crystal  symmetry  system  method  remark  result  observed
Ta<sub>5</sub>Ti<sub>2</sub>C<sub>7</sub>  R-3m  Sc-for-Ti substitution, 16.7% Sc-doped  DFT-PBEsol  -  electronic DOS in a window of about ±0.4 eV centered on the Fermi energy 0.281 states/eV per atom  -
Nb<sub>2</sub>Mn<sub>2</sub>Ni<sub>2</sub>AlGa  P-4m2  -  HSE12  -  calculated bandgap energy 0.0 eV  -
InAl<sub>4</sub>PAs<sub>4</sub>(010) surface  Cm  6.1 Å slab  rMS-RPBEl  doubtful: it includes the strain energy of another functional's geometry  surface energy γ 0.7 J/m²  -
diphosphorus trisulfide  Pmn2<sub>1</sub>  2D sheet, 3 monolayers  r2SCAN+D3(BJ)  -  ionization potential 6.2 eV  -
HfSi<sub>2</sub>C<sub>3</sub>  Imm2  Lu-for-Hf substitution, 1 out of 9  MS-B86bl  doubtful: it includes the strain energy of another functional's geometry  substitution energy E<sub>sub</sub> 1.4 eV  -
Co<sub>6</sub>Cu(001) surface  C2/m  7.3 Å slab  PBEsol+SOC  -  vacuum work function 4.5 eV  -
La4AsTe3  Cmmm  Cl substituting for Te (site 2 of 2), 1 in 12  DFT-r2SCAN  -  cell parameter a 9.114 angstrom; b lattice parameter 12.79 angstrom; unit-cell edge length c 4.485 angstrom; ⟨d⟩ from the doped site to its 6 NNs 3.129 angstrom; per-atom volume change ΔV/V<sub>0</sub> -1.528 %  -
Ti2Ga  Cmcm  (001) surface, 9.1 Å film  r2SCAN+SOC  -  electronic DOS in a window of about ±0.2 eV centered on the Fermi energy 1.352 states/eV per atom  -
MnCoNiSe<sub>3</sub>  P2<sub>1</sub>/m  -  DFT-r2SCAN  doubtful  net magnetic moment μ 0.7 μ_B/atom  -
Sr<sub>2</sub>N<sub>2</sub>F  C2/c  -  DFT-r2SCAN  -  E<sub>form</sub> -1.7 eV per atom  -
CdO  Pm-3n  (111) surface, 3.6 Å film  r2SCAN+rVV10  -  calculated bandgap energy 1.9 eV  bulk CdO (Fm-3m): band gap = 0.8 eV
PtPdCuSn  I-4m2  Ga substituting for Pt, 1 in 8  DFT-r2SCAN  -  electronic DOS in a window of about ±0.4 eV centered on the Fermi energy 0.378 states/eV per atom  -
TiPd<sub>5</sub>Sb  P4/mmm  neutral Ti-site vacancy, 28-atom cell, chemical potentials of the pure elements  PET-OMAD-S (machine-learned potential)  -  defect formation energy 3.4 eV  -
TiAl<sub>7</sub>  P2/m  Zr-for-Ti substitution, 1 out of 4  SCAN+rVV10  -  electronic DOS in a window of about ±0.4 eV centered on the Fermi energy 0.432 states/eV per atom  -
LiSrP  Pnma  -  DFT-PBEsol  -  atomic volume 21 A^3/atom  -
La<sub>2</sub>S<sub>2</sub>Po  P-3m1  Bi-for-Po substitution, 1 out of 6  DFT-PBEsol  doubtful: the moment doesn't fit the electron count, so bands are partly filled on this k-mesh  calculated widest gap in the density of states around E<sub>F</sub> 1.177 eV; calculated energy gap between occupied and unoccupied states 0.000 eV  -
CoPtNi<sub>3</sub>Al<sub>5</sub>  P4mm  neutral Al-site vacancy (site 5 of 5), 40-atom cell, chemical potentials of the pure elements  DFT-PBEsol  -  defect formation energy 2.7 eV  -
CaMgLaAg(110) surface  P4mm  5.3 Å slab  DFT-r2SCAN  -  electronic DOS in a window of about ±0.2 eV centered on the Fermi energy 0.855 states/eV per atom  -
MoPt2SiGe2  Pmc21  (110) surface, 9.9 Å film  r2SCAN+rVV10+SOC  doubtful: it includes the strain energy of another functional's geometry  surface energy γ 2.1 J/m²  -
Ca<sub>2</sub>TiO<sub>4</sub>  Fddd  neutral Ca-site vacancy, 28-atom supercell  DFT-HSE06  -  net spin magnetisation per cell 2 μ_B  -
Ti3PtSi4  Pm  neutral Si vacancy (site 3 of 4), 32-atom cell  DFT-r2SCAN  -  mean outward relaxation of the nearest neighbours around the defect -0.035 angstrom; maximum host-atom displacement 0.188 angstrom  -
tin(II) monofluorophosphate  P2<sub>1</sub>/c  2D sheet, 2 monolayers  DFT-r2SCAN  -  ionization potential 6.7 eV  -
SnMoSe<sub>4</sub>  Cm  neutral Sn-site vacancy, 36-atom cell, chemical potentials of the pure elements  PET-OMat-S (machine-learned potential)  doubtful: it includes the strain energy of another functional's geometry  defect formation energy 1.1 eV  -
Heusler MnPd<sub>2</sub>In(110) surface  -  4.5 Å slab  DFT-PBEsol  -  surface energy γ 1.3 J/m²  -
Ga<sub>2</sub>PAs(100) surface  Pca2<sub>1</sub>  10.2 Å slab  TASK  -  CBM depth below vacuum 3.7 eV  -
AuAg<sub>14</sub>Bi  Amm2  neutral Ag-site vacancy (site 2 of 7), 32-atom cell, chemical potentials of the pure elements  DFT (LDA)  doubtful: it includes the strain energy of another functional's geometry  defect formation energy 1.6 eV  -
RuCo<sub>2</sub>Ni<sub>2</sub>  C2/m  -  PBEsol+DMFT  -  max. long-lived d moment (PM state) 0.711 μ_B; largest instantaneous d-shell moment m<sub>inst</sub> 1.607 μ_B; ratio of the quasiparticle effective mass to the band mass 1.935  -
3R-molybdenum disulfide  -  I-for-S substitution (site 2 of 2), 1 out of 32  vdW-DF  -  net spin magnetisation per cell 0.995 μ_B; largest single-site spin moment (m<sub>max</sub>) 0.193 μ_B  -
Sr<sub>6</sub>ZrO<sub>8</sub>  Fm-3m  -  DFT-PBEsol  -  elastic stiffness c44 55.84 GPa; Poisson's ratio from the Hill-averaged bulk and shear moduli 0.240  -
trirutile WV<sub>2</sub>O<sub>6</sub>  -  Ir-for-vanadium substitution, 1 out of 8  SCAN+rVV10  doubtful: it includes the strain energy of another functional's geometry  substitution energy E<sub>sub</sub> 5.5 eV  -
La<sub>2</sub>Ni<sub>2</sub>GeAs  P-6m2  -  DFT-r2SCAN  -  cell parameter a 4.149 angstrom; unit-cell edge length c 8.419 angstrom  -
InSbTe<sub>4</sub>(010) surface  C2/m  8.6 Å slab  DFT-r2SCAN  doubtful: it includes the strain energy of another functional's geometry  surface energy γ 0.2 J/m²  -